{"formula": "KCoF3", "sg": "P4/mmm", "case": "at 1.5 GPa", "xc": "rSCAN", "magnetic moment [μB per atom]": 0.00}
{"formula": "ordered Ge1.5Si1.5N4", "sg": "Pm", "case": "+1.2% (100) biaxial strain", "xc": "GGA-PBE", "hole mass (harmonic mean over directions) [m_e]": 1.187, "mean in-plane stress, positive in tension [GPa]": 4.249}
{"formula": "GaLuO3", "sg": "C2/m", "xc": "GGA-PBEsol", "volume [Å³ per atom]": 13.0}
{"formula": "rock-salt SnS", "sg": "Fm-3m", "xc": "SevenNet-l3i5 (machine-learned potential)", "volume [Å³ per atom]": 25.0, "experiment": "volume 24.39 Å³/atom (diffraction)"}
{"formula": "sigma-Ta2Al", "sg": "P4_2/mnm", "xc": "MACE-MPA-0 (machine-learned potential)", "volume [Å³ per atom]": 17.2}
{"formula": "CuNi", "sg": "P-6m2", "case": "lattice parameters set to PdNi values", "xc": "LDA (VWN)", "computed band gap [eV]": 0.00}
{"formula": "Ni3B", "sg": "Pnma", "case": "at 3 GPa", "xc": "PET-OMat-S (machine-learned potential)", "volume [Å³ per atom]": 9.3, "experiment": "Ni3B (Pnma) at ambient pressure: volume 9.48 Å³/atom (293 K, diffraction)"}
{"formula": "rutile ZnF2", "sg": "P42/mnm", "case": "-1.5% uniaxial strain along [001]", "xc": "GGA-PBE", "lattice constant a [Å]": 4.824, "lattice constant c [Å]": 3.132, "density [g/cm³]": 4.710, "mean distance to the nearest neighbour [Å]": 2.059, "shortest distance from F to its first shell of neighbours [Å]": 2.059, "longest distance from F to its first shell of neighbours [Å]": 2.074, "experiment": "unstrained ZnF2 (rutile, P42/mnm): a = 4.72, c = 3.14 Å; unstrained ZnF2 (tetragonal, P42/mnm): density 4.84 g/cm³"}
{"formula": "B20 RuGe", "case": "+1.5% (001) biaxial strain", "xc": "GGA-PBEsol", "density [g/cm³]": 10.11, "mean distance to the nearest neighbour [Å]": 2.454, "shortest distance from Ge to its first shell of neighbours [Å]": 2.454, "longest distance from Ge to its first shell of neighbours [Å]": 3.052, "strain normal to the (001) plane [%]": -1.639}
{"formula": "SrCd2Si2", "sg": "P-3m1", "xc": "GGA-PBEsol", "volume [Å³ per atom]": 24.4}
{"formula": "Na6SbBi", "sg": "P-6m2", "case": "under uniaxial strain of -1% in the [0001] direction", "xc": "GGA-PBEsol", "lattice constant a [Å]": 5.362, "lattice constant c [Å]": 9.436, "density [g/cm³]": 3.313, "mean distance to the nearest neighbour [Å]": 3.106, "shortest distance from Bi to its first shell of neighbours [Å]": 3.096, "longest distance from Bi to its first shell of neighbours [Å]": 3.485}
{"formula": "VW3Ge4Si4", "sg": "Imm2", "case": "P = 7.5 GPa", "xc": "GGA-PBE", "density of states within about 0.4 eV of the Fermi level [states/eV per atom]": 0.274}
{"formula": "Ga5AlP6", "sg": "C222", "case": "-2.4% (001) biaxial strain", "xc": "PBEsol+D3(BJ)", "computed band gap [eV]": 1.23}
{"formula": "CuSnO2", "sg": "P4mm", "case": "-3.6% (001) biaxial strain", "xc": "r²SCAN+D3(BJ)", "volume [Å³ per atom]": 15.2}
{"formula": "GeS2O6", "sg": "P2_1/c", "xc": "GGA-PBEsol", "remark": "doubtful: it includes the strain energy of another functional's geometry", "formation energy [eV per atom]": -1.31}
{"formula": "SrHf5", "sg": "P2/m", "xc": "GGA-PBEsol", "formation energy [eV per atom]": 0.35}
{"formula": "CrF2", "sg": "P2_1/c", "case": "+1.2% (100) biaxial strain", "xc": "r²SCAN+rVV10", "volume [Å³ per atom]": 12.8, "experiment": "unstrained CrF2 (P21/c): volume 12.96 Å³/atom (diffraction)"}
{"formula": "MgZn5S6", "sg": "R3", "xc": "SevenNet-0 (machine-learned potential)", "remark": "without LO-TO splitting", "highest zone-center phonon [cm⁻¹]": 321}
{"formula": "SnGe2SiO8", "sg": "Pm", "xc": "MACE-MPA-0 (machine-learned potential)", "formation energy [eV per atom]": -1.98}
{"formula": "HfZr3S8", "sg": "P-4m2", "case": "at 6 GPa", "xc": "GFN1-xTB (tight binding)", "computed smallest direct gap [eV]": 0.507}
{"formula": "LiMnRhO4", "sg": "Imma", "case": "under uniaxial strain of -2% in the [100] direction", "xc": "GGA-PBEsol", "remark": "doubtful: the gap is so narrow that the bands may be inverted", "hole mass (harmonic mean over directions) [m_e]": 1.296}
{"formula": "CoNiB2", "sg": "P2_1/m", "xc": "PET-OMAD-S (machine-learned potential)", "volume [Å³ per atom]": 7.7}
{"formula": "Na2TaNbS6", "sg": "Fm-3m", "xc": "GGA-PBE", "remark": "without LO-TO splitting", "highest zone-center phonon [cm⁻¹]": 485}
{"formula": "In2Ga2As3Sb", "sg": "Pm", "xc": "GGA-PBEsol", "volume [Å³ per atom]": 26.7}
{"formula": "Re2Se3Te", "sg": "P3m1", "case": "on the lattice of W2Se3Te", "xc": "PBE+D3(BJ)", "mean distance to the nearest neighbour [Å]": 2.552, "mean distance from the Re site to its 6 nearest neighbours [Å]": 2.576}
{"formula": "La2WS6", "sg": "R-3", "xc": "PET-OMAD-S (machine-learned potential)", "formation energy [eV per atom]": -1.19}
{"formula": "HfWN2", "sg": "P-6m2", "xc": "GGA-PBEsol", "remark": "without LO-TO splitting", "highest zone-center phonon [cm⁻¹]": 588}
{"formula": "Al3P2As", "sg": "P3m1", "case": "under uniaxial strain of +0.75% in the [1-100] direction", "xc": "GGA-PBE", "energy relative to the unstrained cell [meV/atom]": 0.446, "uniaxial stress, positive in tension [GPa]": 0.881}
{"formula": "Li2SrTa2O7", "sg": "I4/mmm", "case": "on the lattice of Li2CaTa2O7", "xc": "r2SCAN meta-GGA", "electron effective mass [electron masses]": 0.44}
{"formula": "ordered NiGe0.5Si0.5", "sg": "Pmm2", "case": "under uniaxial strain of +1.6% in the [100] direction", "xc": "GGA-PBE", "longest distance from Si to its first shell of neighbours [Å]": 2.777, "mean transverse strain [%]": -0.725}
{"formula": "IrCo3Si4", "sg": "R3", "case": "under uniaxial strain of +1% in the [0001] direction", "xc": "GGA-PBE", "volume [Å³ per atom]": 11.7}
{"formula": "Ba3YNiO6", "sg": "R-3c", "xc": "PBE+U", "volume [Å³ per atom]": 16.2}